Simulation summary

Experiment gives ISSb (Pnma) a volume of 29.73 Å³/atom (diffraction). At the r2SCAN+D4 level, paraelectric ISSb (Pnma) shows a volume per atom of 31 Å3/atom.